DFT results

[r²SCAN] HfTi2Au6 (Immm): E_f = -0.5 eV/atom
[r²SCAN] Li2AgAuGa4O8 (P2/m): E_f = -1.8 eV/atom
[r²SCAN+rVV10] V4S7 (C2/m): E_f = -1.1 eV/atom
[r²SCAN] La2IrO6 (P2_12_12_1): E_f = -2.5 eV/atom
[r²SCAN] CaLaCu4 (C2/m): E_f = -0.1 eV/atom
[r²SCAN] Ca4Lu2O7 (R-3m): E_f = -3.4 eV/atom
[r²SCAN] Gd4NiHf2O12 (P1): E_f = -3.3 eV/atom
[r²SCAN] TaGe (P213): E_f = -0.3 eV/atom
[r²SCAN] TiFeGe (Pnma): E_f = -0.5 eV/atom
[r²SCAN] Ca5Ag2Sn4 (Pbam): E_f = -0.6 eV/atom
[GGA-PBEsol] Ti8Ga2Sb3N4 (R3): E_f = -1.2 eV/atom
[HSE06] Si35C37 (Pm): E_f = -0.2 eV/atom
[r²SCAN] Ta2Co3Si (P6_3/mmc): E_f = -0.4 eV/atom
[r²SCAN] BaSc35As25S10 (Pmmm): E_f = -1.7 eV/atom
[r²SCAN] In2(CN2)3 (P6_3/mcm): E_f = 0.0 eV/atom
[r²SCAN] Hf4Os5Si (P4/mmm): E_f = -0.6 eV/atom
[LDA] Os2Nb4N3 (R3m): E_f = -0.9 eV/atom
[HSE06] CdBe2S3 (Cmc2_1): E_f = -1.0 eV/atom
[r²SCAN+rVV10] MgHg3SeS3 (Pmm2): E_f = -0.6 eV/atom
[r²SCAN] MgZnSiO4 (Pnma): E_f = -2.6 eV/atom
[r²SCAN] PdIn (Pm-3m): E_f = -0.6 eV/atom; vs measured: formation enthalpy -122.8 kJ/mol (powder, 320 K, liquid-tin solution calorimetry)
[r²SCAN] Mg21Ta10N30 (P-1): E_f = -1.3 eV/atom
[r²SCAN] La2ThO5 (R-3m): E_f = -3.9 eV/atom
[r²SCAN] alpha-Sr2GeN2: E_f = -0.8 eV/atom
[r²SCAN] NbO(AsO4) (Pna21): E_f = -2.1 eV/atom
[r²SCAN] rubidium perrhenate (Pbcn): E_f = -2.0 eV/atom; vs measured: RbReO4 (I41/a): formation enthalpy -256.9 kcal/mol (298 K)
[r²SCAN+D4] AlGeTe (R-3m): E_f = -0.3 eV/atom
[r²SCAN+rVV10] LiSn2O3(OH)3 (Cm): E_f = -1.6 eV/atom
[r²SCAN+rVV10] magnesium chromate (C2/m): E_f = -2.3 eV/atom; vs measured: MgCrO4 (phase not stated): formation enthalpy -318.3 kcal/mol
[r²SCAN+rVV10] zirconium tetrachloride (P2_1/c): E_f = -2.1 eV/atom; vs measured: ZrCl4 (P2/c): formation enthalpy -233 kcal/mol (298 K)
[r²SCAN+rVV10] PbLa3Sb4Se4S8 (Pm): E_f = -1.1 eV/atom
[r²SCAN0] Nb4O5 (I4/m): E_f = -2.1 eV/atom